Calculated properties

Formula	Symmetry	Case	Theory	Remark	Result	experiment
CoNi2B3	C2/m	-	MACE-MPA-0 (machine-learned potential)	-	bulk modulus 258 GPa	-
2H-tungsten diselenide	No. 194	at 3 gigapascals	PBE+D3(BJ)	-	lattice constant a 3.249 Å; lattice constant c 12.43 Å; density 9.987 g/cm³; mean distance to the nearest neighbour 2.525 Å; shortest distance from Se to its first shell of neighbours 2.525 Å; longest distance from Se to its first shell of neighbours 2.525 Å	WSe2 (2H, P63/mmc) at ambient pressure: a = 3.282, c = 12.937 Å; WSe2 (P63/mmc) at ambient pressure: density 9.2 g/cm³
B2 AuMg	-	-	PBEsol	-	density of states within about 0.2 eV of the Fermi level 0.271 states/eV per atom; mean Fermi velocity 13.04 10⁵ m/s; Drude plasma energy (mean over directions) 8.827 eV; resistivity times mean free path, ρλ (mean over directions) 8.766 10⁻¹⁶ Ω m²	-
In2SbBi	No. 99	at 3 gigapascals	PBE+D3(BJ)	-	change in volume -6.155 %	-
Sn2CdP2	P4mm	at 10 GPa	PBE	-	calculated band gap 0.00 eV	-
GaAlPBi	No. 25	-	rSCAN	-	energy of formation -0.19 eV/atom	-
cobalt chromate (CoCrO4)	No. 62	shear strain of +4.5% between the [001] and [100] directions	revTPSS	-	net moment 0.17 μB/atom	-
cadmium diarsenide (CdAs2)	No. 98	-	r2SCAN	-	melting point 862.8 K	melting point 894 K
ordered Sn0.5Ge0.5	No. 25	under uniaxial strain of -3% in the [010] direction	PBE	-	lattice constant a 4.396 Å; lattice constant b 4.259 Å; lattice constant c 12.59 Å; density 5.393 g/cm³; mean distance to the nearest neighbour 2.642 Å; shortest distance from Sn to its first shell of neighbours 2.660 Å	-
BaMn2SnO6	P4/mmm	at 3 GPa	PBEsol	-	net moment 0.60 μB/atom	-
α-silicon nitride	No. 159	-	r2SCAN+D4	-	volume 10.4 Å³/atom	volume 10.49 Å³/atom (diffraction)
B1 strontium sulfide	-	under uniaxial strain of +1% in the [001] direction	LAK	-	hole mass (harmonic mean over directions) 0.608 m_e; energy relative to the unstrained cell 0.812 meV/atom; uniaxial stress, positive in tension 1.097 GPa	-
Hf2MnCo	No. 107	-	PBEsol	-	volume 14.9 Å³/atom	-
BaNCTeCl	P21/m	+2.4% biaxial strain in the (100) plane, other dimensions held	PW91	-	mean electron mass 1.59 m_e	-
low quartz (silica)	-	-3% biaxial strain parallel to (0001)	PBEsol	-	energy relative to the unstrained cell 7.113 meV/atom; mean in-plane stress, positive in tension -2.651 GPa	-
MoO2Se	No. 123	at 15 gigapascals	PBEsol	doubtful	density of states within about 0.2 eV of the Fermi level 0.159 states/eV per atom; mean Fermi velocity 4.775 10⁵ m/s	-
cassiterite (tin dioxide)	-	-2% biaxial strain parallel to (110)	r2SCAN	-	lowest optical phonon at the zone centre (negative if imaginary) 85.13 cm⁻¹	-
PtPdNi2Si4	No. 6	+2% biaxial strain parallel to (010)	LAK	-	density of states within about 0.2 eV of the Fermi level 0.313 states/eV per atom	-
ordered Mg0.8Zn0.2O	No. 166	-	PBE	doubtful: it includes the strain energy of another functional's geometry	energy of formation -2.38 eV/atom	-
SbVBr8	P2	-4.5% biaxial strain in the (010) plane	SevenNet-l3i5+D3(BJ) (machine-learned potential)	-	energy relative to the unstrained cell 7.937 meV/atom; mean in-plane stress, positive in tension -0.963 GPa	-
TaNbSe5	No. 6	-	WC	-	density of states within about 0.2 eV of the Fermi level 0.603 states/eV per atom	-
Co2AlBi	No. 4	under uniaxial strain of +0.5% in the [010] direction	PBE	-	energy relative to the unstrained cell 0.150 meV/atom; uniaxial stress, positive in tension 0.628 GPa	-
YScAlN3	No. 107	-	MACE-MPA-0 (machine-learned potential)	-	volume 12.0 Å³/atom	-
alpha-beryllium chloride	-	-	GW (G0W0 from PBE)	-	calculated smallest direct gap 9.427 eV	-